Simulation summary

[PBEsol on HSE06 bands + SOC] Y2S2Te (P-3m1): electron mobility at 300 K (mean over directions) = 36.38 cm²/(V s), electron mobility at 300 K (in the basal plane) = 39.56 cm²/(V s), electron mobility at 300 K (along c) = 30.04 cm²/(V s), hole mobility at 300 K (mean over directions) = 55.78 cm²/(V s), hole mobility at 300 K (in the basal plane) = 55.29 cm²/(V s), hole mobility at 300 K (along c) = 56.77 cm²/(V s)
[SevenNet-l3i5 (machine-learned potential)] B2Co3Ho (P6/mmm, No. 191): volume = 10.8 Å³/atom; vs experimental value: volume = 10.99 Å³/atom (diffraction)
[DFT-LDA] Ga4HgLa2Pd2Zn (C222, No. 21): density of states within about 0.4 eV of the Fermi level = 0.614 states/eV per atom
[r²SCAN] Co2MnTa2V (C2/m, No. 12) (remark: doubtful): formation energy = -0.18 eV/atom
[rigid-ion Morse (force field)] B8 BaO: lowest optical phonon at the zone centre (negative if imaginary) = 85.12 cm⁻¹
[PBEsol+D3(BJ)] CsAuO2 (C2/m) (remark: doubtful: it relaxed to a cell whose proportions differ from the given one's by over 8%): mean electron effective mass = 1.12 m_e
[HSE] H6K2Pd (Fm-3m, No. 225), constrained to the Rb2PdH6 lattice: calculated band gap = 4.53 eV
[SG4] AgNiSi6Sr2 (Amm2, No. 38): density of states within about 0.4 eV of the Fermi level = 0.306 states/eV per atom, energy of mixing from SrAgSi3 and SrNiSi3 in the I4mm structure = -6.784 meV/atom
[TPSS] ZnCuSnSiAs4 (I-4) (remark: doubtful: it includes the strain energy of another functional's geometry): formation energy = -0.03 eV/atom
[r2SCAN-L] Al2GeSiTa8 (P422, No. 89): density of states within about 0.4 eV of the Fermi level = 0.604 states/eV per atom, energy of mixing from Ta4AlSi and Ta4AlGe in the I422 structure = -3.094 meV/atom
[PBEsol+D3(BJ)] As4Cd2SiSn (I-4, No. 82) (remark: doubtful: the gap is so narrow that the bands may be inverted): hole mass (harmonic mean over directions) = 0.072 m_e
[HSE] Cl6GaIn2Na (R-3, No. 148): formation energy = -1.18 eV/atom
[GGA-PBEsol] Mn2P (P4/nmm, No. 129), constrained to the Mn2As lattice (remark: without LO-TO splitting): highest zone-center phonon frequency = 369 cm-1
[GGA-PBEsol] AgAlTeSe (Pm): bulk modulus = 46 GPa
[SCAN] Be2SiGeP3Sb (P1): hole mass (harmonic mean over directions) = 0.233 m_e
[HSE] Au2HgSnTeSe3 (Cm) (remark: doubtful: it includes the strain energy of another functional's geometry): formation energy = -0.18 eV/atom